Computed values

rhombohedral In₅Ga₂P₃Bi₄ in #160 by HSE06 → formation energy 0.0 eV atom⁻¹
tetragonal VSe₄ in #124 by PBEsol → formation energy -0.4 eV atom⁻¹
AlBiS2 in P2/c by HSE06 (remark: doubtful: it includes the strain energy of another functional's geometry) → formation energy -0.8 eV atom⁻¹
tetragonal MgTiTa in #129 by MACE-MPA-0 (machine-learned potential) → formation energy 0.1 eV atom⁻¹
tetragonal Ti₂SiSb₃ in #115 by HSE06 (remark: doubtful: it includes the strain energy of another functional's geometry) → formation energy -0.4 eV atom⁻¹
hexagonal CsZnAs in #194 by PBEsol → formation energy -0.4 eV atom⁻¹
CuAlSe2 in P42/m by LDA → formation energy -0.5 eV atom⁻¹
SrTe in F-43m by PET-MAD-S 1.6 (machine-learned potential) → formation energy -1.7 eV atom⁻¹
orthorhombic Sc₉HfZr₂ in #71 by r²SCAN+SOC → formation energy 0.1 eV atom⁻¹
hexagonal MoTaS₂Se₂ in #187 by HSE06+D3(BJ) → formation energy -1.0 eV atom⁻¹
cubic CuGaSn in #216 by PBEsol → formation energy -0.1 eV atom⁻¹
trigonal CdAs₂ (cadmium diarsenide) in #164 by PBEsol → formation energy 0.1 eV atom⁻¹; vs experiment: CdAs2 (I4122): formation enthalpy = -23.4 kJ/mol (by electromotive force measurements)
scheelite-type scandium vanadate in #88 by HSE06 → formation energy -3.0 eV atom⁻¹
triclinic MnCr₂Te₄ in #2 by PBEsol → formation energy -0.1 eV atom⁻¹
Rh3P3I5F in P31m by r²SCAN+D3(BJ)-ATM+SOC → formation energy -0.7 eV atom⁻¹
tetragonal Mg₂Lu₂Zr in #139 by HSE06 → formation energy 0.0 eV atom⁻¹